Simulation summary

At the r²SCAN+D4 level, alpha-Ge shows an elastic tensor component C$_{33}$ of 129 GPa, an elastic tensor component C$_{44}$ of 68.2 GPa and an elastic tensor component C$_{66}$ of 68.2 GPa. Experiment gives it a C44 of 67 GPa (cubic, single crystal, 298 K, adiabatic). At the LDA level, A15 Cr$_{3}$Si shows an elastic tensor component C$_{33}$ of 542 GPa, an elastic tensor component C$_{44}$ of 158 GPa and an elastic tensor component C$_{66}$ of 158 GPa. When it is measured, the C44 is 129 GPa.